First-principles data

We ran TASK on the cadmium magnesium sulfide Cd6MgS7 in No. 160 and found that its calculated smallest direct gap is 2.834 eV.
Measurements on unstrained Ag2HgSnS4 (wurtzite-stannite, Pmn21) find a band gap of 1.32 eV. We ran HISS on Ag2HgSnS4 in I-42m (+1% uniaxial strain along [001], other dimensions held) and found that its calculated smallest direct gap is 1.548 eV, its energy relative to the unstrained cell is 0.558 meV/atom and its uniaxial stress, positive in tension is 0.723 GPa.
When CaCdOSe in No. 186 is calculated with DD-RSH-CAM, the calculated smallest direct gap is 2.752 eV.
When In2AlGaP3As in No. 8 ((010) in-plane biaxial strain of -1%) is calculated with DD-r2SCANH, the calculated smallest direct gap is 2.010 eV.
When As4SiS8 in No. 216 (P = 0.5 GPa) is calculated with DFT-HSE06, the calculated smallest direct gap is 2.362 eV.
When CsAu in Fm-3m is calculated with ωB97X, the calculated smallest direct gap is 6.121 eV.
Experimentally, NaCl (Fm-3m) has a band gap of 9.0 eV (approximate value). We ran HSEsol on rock-salt NaCl in Fm-3m and found that its calculated smallest direct gap is 6.406 eV.
As measured, CuBS2 (I-42d) has a band gap of 3.61 eV (powder, UV-Vis diffuse reflectance). We ran DFT-HSE06 on CuBS2 in No. 4 and found that its calculated smallest direct gap is 1.862 eV.
We ran DFT-HSE06 on CsRbAu2Br2F4 in No. 8 (using the CsRbAu2Cl2F4 cell parameters) and found that its calculated smallest direct gap is 2.238 eV.
When Al4P3Sb in Amm2 is calculated with DFT-HSE06, the calculated smallest direct gap is 1.145 eV.
We ran HSEsol on In2Al2AsSb3 in P-4m2 and found that its calculated smallest direct gap is 1.024 eV.
In the lab, MgSiO3 (enstatite, Pbca) shows a band gap of 8.8 eV (300 K, normal-incidence specular reflectance). We ran GW (G₀W₀@r2SCAN) on MgSiO3 (magnesium metasilicate) in No. 12 and found that its calculated smallest direct gap is 8.115 eV.
We ran DFT-HSE06 on Ag2HgHfSTe3 in No. 8 and found that its calculated smallest direct gap is 1.370 eV.
We ran TASK on GaBP2 in No. 156 ((10-10) in-plane biaxial strain of +2.4%) and found that its calculated smallest direct gap is 1.520 eV.
We ran DFT-HSE06 on the cadmium aluminum bismuth oxide Cd2AlBiO6 in No. 146 and found that its calculated smallest direct gap is 1.879 eV.
We ran DFT-HSE06 on the bismuth gallium oxide BiGaO3 in No. 54 and found that its calculated smallest direct gap is 3.167 eV.
We ran GW (G₀W₀@r2SCAN) on Sr6S5Te in No. 12 (using the Ba6S5Te cell parameters) and found that its calculated smallest direct gap is 4.006 eV.
When BSi2P in No. 122 (+2.4% [100] uniaxial strain) is calculated with DFT-HSE06, the calculated smallest direct gap is 0.909 eV.
When the indium aluminum arsenide In2AlAs3 in No. 156 is calculated with DFT-PBEsol, the calculated smallest direct gap is 0.167 eV.
We ran DFT-HSE06 on Na2Ga2O2SSe in No. 6 and found that its calculated smallest direct gap is 3.587 eV.
As measured, unstrained CuBiS2 (Pnma) has a band gap of 1.65 eV. When the copper bismuth sulfide CuBiS2 in No. 62 (-0.8% [001] uniaxial strain) is calculated with DFT-HSE06, the calculated smallest direct gap is 1.459 eV.
We ran CAM-B3LYP+SOC on Sr2Ca2Cd2P2BiSb in Cm and found that its calculated smallest direct gap is 3.058 eV.
We ran DD-RSH-CAM+SOC on IrSbP in No. 14 ((001) in-plane biaxial strain of -3%) and found that its calculated smallest direct gap is 1.222 eV.
In experiments on AgInSe2 (I-42d), the band gap is 1.24 eV (chalcopyrite). We ran DFT-HSE06 on chalcopyrite AgInSe2 in I-42d and found that its calculated smallest direct gap is 0.953 eV.